{"compound": "RbPt2Se3", "space_group": "R-3m", "system": "on the lattice of CsPt2Se3", "method": "SCAN", "theoretical smallest direct gap [eV]": 1.364}
{"compound": "Ba3As3P3N8O6", "space_group": "P1", "method": "DFT (LDA)", "mean electron mass [electron masses]": 0.55}
{"compound": "PbSnSeS", "space_group": "Pmm2", "system": "+2% biaxial strain parallel to (100)", "method": "DFT (r2SCAN)", "lattice constant a [Å]": 4.154, "lattice constant b [Å]": 6.142, "lattice constant c [Å]": 8.822, "density [g/cm³]": 6.448, "mean distance to the nearest neighbour [Å]": 2.866, "shortest distance from Sn to its first shell of neighbours [Å]": 2.707}
{"compound": "SrZnO2", "space_group": "P3121", "method": "optB86b-vdW", "volume [Å³ per atom]": 15.3, "experiment": "SrZnO2 (Pnma): volume = 13.90 Å³/atom (diffraction)"}
{"compound": "AgGaI4", "space_group": "I-4", "method": "hybrid DFT (HSE06)", "theoretical smallest direct gap [eV]": 3.446}
{"compound": "2H-VTe2", "system": "lattice fixed to that of MoTe2", "method": "PBEsol+DMFT", "theoretical band gap [eV]": 0.00}
{"compound": "Pb3Sn2S2Se3", "space_group": "R3m", "system": "-0.5% biaxial strain parallel to (11-20)", "method": "DFT (r2SCAN)", "energy relative to the unstrained cell [meV/atom]": 0.271, "mean in-plane stress, positive in tension [GPa]": -0.072}
{"compound": "MoNi5", "space_group": "P-62m", "method": "vdW-DF-cx", "energy of formation [eV per atom]": -0.06}
{"compound": "AgZnPO4", "space_group": "I-4", "system": "-0.8% biaxial strain parallel to (001)", "method": "DFT (r2SCAN)", "lattice constant a [Å]": 5.100, "lattice constant c [Å]": 7.612, "density [g/cm³]": 4.500, "mean distance to the nearest neighbour [Å]": 1.718, "shortest distance from Zn to its first shell of neighbours [Å]": 1.943, "longest distance from Zn to its first shell of neighbours [Å]": 1.943}
{"compound": "MgTi2O4", "space_group": "Fd-3m", "system": "+3% biaxial strain parallel to (110)", "method": "DFT (r2SCAN)", "volume [Å³ per atom]": 11.1}
{"compound": "MgCu2Ga", "space_group": "P4/mmm", "method": "r2SCAN+D3(BJ)", "density of states within about 0.2 eV of the Fermi level [states/eV per atom]": 0.235, "mean Fermi velocity [10⁵ m/s]": 11.32}
{"compound": "Sr4CdS5", "space_group": "I4/mmm", "method": "GW (G0W0@PBEsol)", "theoretical smallest direct gap [eV]": 2.811}
{"compound": "CN", "space_group": "Pnnm", "system": "+0.8% biaxial strain parallel to (010)", "method": "WC", "theoretical smallest direct gap [eV]": 4.496}
{"compound": "Pb5SSeTe3", "space_group": "R3m", "method": "DFT (LDA)", "remark": "without LO-TO splitting", "top optical phonon [cm⁻¹]": 191}
{"compound": "PbSi3CGe3", "space_group": "Amm2", "system": "lattice fixed to that of SnSi3CGe3", "method": "hybrid DFT (HSE06)", "theoretical band gap [eV]": 0.00}
{"compound": "NbTaSi2C4", "space_group": "P3m1", "system": "uniaxial strain ε = -2.4% along [11-20]", "method": "HSEsol", "density of states within about 0.2 eV of the Fermi level [states/eV per atom]": 0.278, "energy relative to the unstrained cell [meV/atom]": 7.672, "uniaxial stress, positive in tension [GPa]": -8.914}
{"compound": "NiRh3Al6", "space_group": "Amm2", "method": "DFT-PBEsol", "energy of formation [eV per atom]": -0.78}
{"compound": "Ti2AlN MAX phase", "method": "DFT (LDA)", "lowest optical phonon at the zone centre (negative if imaginary) [cm⁻¹]": 109.7}
{"compound": "Ba4H4ICl3", "space_group": "I4mm", "method": "DFT (r2SCAN)", "remark": "without LO-TO splitting", "top optical phonon [cm⁻¹]": 883}
{"compound": "ordered Sr0.5Ca0.5O", "space_group": "I41/amd", "method": "hybrid DFT (HSE06)", "theoretical smallest direct gap [eV]": 4.970}
{"compound": "ZrAgIn2", "space_group": "P4/mmm", "method": "hybrid DFT (HSE06)", "theoretical band gap [eV]": 0.00}
{"compound": "Cr6O", "space_group": "P-31m", "method": "DFT (r2SCAN)", "density of states within about 0.2 eV of the Fermi level [states/eV per atom]": 1.005}
{"compound": "MgLuPdAg", "space_group": "F-43m", "method": "TM", "density of states within about 0.2 eV of the Fermi level [states/eV per atom]": 0.599, "mean Fermi velocity [10⁵ m/s]": 6.648}
{"compound": "LiCuAl2Se4", "space_group": "I-4", "method": "PET-MAD-S 1.6 (machine-learned potential)", "shear modulus (Hill average) [GPa]": 24.63, "Young's modulus (Hill average) [GPa]": 63.69, "elastic constant C11 [GPa]": 71.45, "elastic constant C12 [GPa]": 38.74, "elastic constant C13 [GPa]": 42.25, "elastic constant C33 [GPa]": 72.86}
{"compound": "Zr5TiN6", "space_group": "P-6m2", "method": "PBEsol+DMFT", "largest lasting moment of a d shell in the paramagnet [μB]": 0.044, "largest instantaneous moment of a d shell [μB]": 1.396, "mass enhancement of the quasiparticles": 1.036}
{"compound": "ordered HgS0.75Te0.25", "space_group": "R3m", "method": "vdW-DF2", "bulk modulus [GPa]": 35}
{"compound": "CdHgZn6Se8", "space_group": "P3m1", "method": "Stillinger-Weber (force field)", "elastic constant C44 [GPa]": 22.72, "Poisson's ratio (Hill average)": 0.308, "longitudinal speed of sound in a polycrystal [km/s]": 4.129, "transverse speed of sound in a polycrystal [km/s]": 2.176, "elastic Debye temperature [K]": 251.3}
{"compound": "Pr2CoCu3B4", "space_group": "C222", "method": "DFT-PBEsol", "volume [Å³ per atom]": 12.4}
{"compound": "ordered AlP0.5As0.5", "space_group": "P-4m2", "system": "under an applied pressure of 1 GPa", "method": "hybrid DFT (HSE06)", "theoretical smallest direct gap [eV]": 2.140}
{"compound": "Mg2CdI6", "space_group": "C2/m", "method": "r2SCAN+D3(BJ)", "volume [Å³ per atom]": 35.1}
{"compound": "Mo", "space_group": "Im-3m", "system": "-0.8% biaxial strain parallel to (111)", "method": "revTPSS", "resistivity times mean free path, ρλ (in the basal plane) [10⁻¹⁶ Ω m²]": 5.973, "resistivity times mean free path, ρλ (along c) [10⁻¹⁶ Ω m²]": 5.998, "energy relative to the unstrained cell [meV/atom]": 3.166, "mean in-plane stress, positive in tension [GPa]": -3.856}
{"compound": "TiZrS2Se2", "space_group": "P-3m1", "system": "at 6 GPa", "method": "HSE06+D3(BJ)", "remark": "without LO-TO splitting", "top optical phonon [cm⁻¹]": 400}